Compound & Symmetry & Case & Method & Remark & Result & observed \\
\hline
MoAlB MAB phase & Cmcm & Ga substituting for Al, 25% Ga & LDA & - & near-Fermi-level density of states (DOS, window half-width ≈ 0.4 eV) 0.235 states/eV per atom & - \\
ordered Sn₀.₅Si₀.₅O₂ & P2₁2₁2, no. 18 & - & GGA-PBEsol & - & calculated direct gap E_g,dir 2.484 eV & - \\
Cd3 Hg3 S2 Se4 & P3m1, no. 156 & bromine substituting for selenium (BrSe) (site 2 of 4), 1/12 substitution & r²SCAN & - & energy of substitution -0.07 eV & - \\
ordered In₀.₅Al₀.₅P₀.₅Sb₀.₅(11-20) surface & P3m1, no. 156 & 4.2 Å thin film & GGA-PBEsol & - & IP 5.46 eV & - \\
ordered InP₀.₅Sb₀.₅ & R3m, no. 160 & - & GGA-PBEsol & - & average volume per atom 29.7 A^3/atom & - \\
O3 Sn1 Zn1 & R32, no. 155 & - & HSE06@PBE & - & calculated width of the largest electronic gap close to E_F 3.053 eV; calculated HOMO-LUMO energy gap ΔE_HL 3.053 eV & O3 Sn1 Zn1 (R-3): optical gap 3.7 eV (at an unstated temperature, by optical absorption) \\
In3Al2P3As2 & R3m & - & MACE-MPA-0 (machine-learned potential) & - & average volume per atom 25.2 A^3/atom & - \\
Ga2 O6 Zn3 & R3m, no. 160 & nitrogen substituting for oxygen (NO) (site 5 of 6), 16.7% N doping & PBE+D3 & - & cell spin magnetic moment 0.967 μ_B; largest local magnetic moment (spin contribution) 0.777 μ_B & - \\
Ca2 N1(11-20) surface & R-3m, no. 166 & 3.6 Å thin film & r²SCAN & - & E_vac − E_F 2.02 eV & Ca2 N1 (R-3m): work function 3.5 eV (photoemission) \\
ordered Hf₀.₅Zr₀.₅O₂ & P-4m2, no. 115 & bismuth substituting for zirconium (BiZr), 1/4 substitution & GGA-PBE & - & cell spin magnetic moment 1 μ_B; largest local magnetic moment (spin contribution) 0.128 μ_B & - \\
Co1 Ni2 Si6(10-10) surface & P-3m1, no. 164 & 9.8 Å thin film & GGA-PBEsol & - & E_vac − E_F 4.86 eV & - \\
rhombohedral Bi & R-3m & (11-20) surface, 4.5 Å film & MACE-MPA-0 (machine-learned potential) & - & surface energy γ 0.24 J/m^2 & Bi (phase not stated): mean surface energy 0.55 J/m² (523 K) \\
Mo2 Nb1 W2(010) surface & Fmmm, no. 69 & 9.0 Å thin film & GGA-PBEsol & - & mean nearest-neighbour distance 2.679 Å; height difference between the highest and lowest nuclei in the film 6.783 Å; minimum atomic pair distance r_min 2.639 Å & - \\
Si(001) surface & C2/m, no. 12 & H-terminated 17.3 Å slab & HSE06@PBE & - & calculated band gap 1.35 eV & bulk Si (phase not stated): band gap 1.12 eV (indirect, intrinsic) \\
Mg2 S3 Sn1(10-10) surface & P-3m1, no. 164 & 16.4 Å thin film & r2SCAN+D3(BJ) & - & IP 3.94 eV & - \\
Mo1 Nb1 S1 Se3 & P3m1, no. 156 & arsenic substituting for sulfur (AsS), 1/4 substitution & r²SCAN & - & near-Fermi-level density of states (DOS, window half-width ≈ 0.4 eV) 0.340 states/eV per atom & - \\
Si2Ge2H & - & sheet, with Cl for the outermost H & GGA-PBE & - & EA 5.35 eV & - \\
Ba1 O3 Re1 & Pm-3m, no. 221 & - & GGA-PBEsol & doubtful & near-Fermi-level density of states (DOS, window half-width ≈ 0.4 eV) 0.556 states/eV per atom & - \\
ZnAl₂O₄ spinel & - & neutral oxygen vacancy (VO), 28-atom cell, chemical potentials of the pure elements & PBEsol+D3(BJ) & doubtful: it includes the strain energy of another functional's geometry & formation energy E_f 6.34 eV & - \\
O1 Pb4 S3 & - & atomically thin sheet & GGA-PBE & doubtful: the cell and its end members may not have kept one structure & ΔE_mix vs. isostructural 2D PbO and 2D PbS 96.77 meV atom⁻¹ & - \\
monoclinic Y₂O₃ & C2/m, no. 12 & - & HSE & - & calculated direct gap E_g,dir 5.864 eV & Y2O3 (cubic, Ia-3): band gap 5.6 eV \\
Ga2 Ge1 O7 Si1 & Cm, no. 8 & - & HSE & - & calculated band gap 4.76 eV & - \\
Mg1 Ni1 O2 & R-3m, no. 166 & - & LDA & - & calculated band gap 0.59 eV & - \\
rutile-type SiO₂ & - & bismuth substituting for silicon (BiSi), 1/8 substitution & HSE & - & calculated width of the largest electronic gap close to E_F 3.108 eV; calculated HOMO-LUMO energy gap ΔE_HL 0.000 eV & undoped SiO2 (P42/mnm): optical gap 8.75 eV (single crystal, 290 K, optical absorption threshold) \\
monoclinic KO3Cl & P21/m & (010) surface, 11.2 Å film & r²SCAN & - & EA 1.26 eV & - \\
hexagonal CsMgCl₃(11-20) surface & P6₃/mmc, no. 194 & 14.9 Å thin film & GGA-PBE & - & mean nearest-neighbour distance 2.713 Å; height difference between the highest and lowest nuclei in the film 14.33 Å; minimum atomic pair distance r_min 2.450 Å & - \\
As5 Ga5 In1 P1 & Cm, no. 8 & neutral phosphorus on the gallium site (PGa) (site 2 of 5), supercell of 36 atoms & GGA-PBE & doubtful & cell spin magnetic moment 0.227 μ_B; largest local magnetic moment (spin contribution) 0.022 μ_B & - \\
rock-salt AgCl & Fm-3m & (001) surface, 16.9 Å film & GGA-PBE & - & mean nearest-neighbour distance 2.780 Å; height difference between the highest and lowest nuclei in the film 14.15 Å; minimum atomic pair distance r_min 2.745 Å & - \\
Ta & - & (110)-oriented slab, ~14 Å thick, outermost Ta replaced by Fe & GGA-PBEsol & - & E_vac − E_F 4.15 eV & - \\
Al3PAs2 & I-4m2 & neutral Al-on-As antisite, 30-atom cell, from the pure elements & SevenNet-0 (machine-learned potential) & - & formation energy E_f 2.40 eV & - \\
In1 S1 & - & atomically thin sheet & GGA-PBEsol & - & IP 5.75 eV & - \\
wurtzite MgTe & P63mc & (10-10) surface, 4.0 Å film & LDA & - & IP 6.01 eV & - \\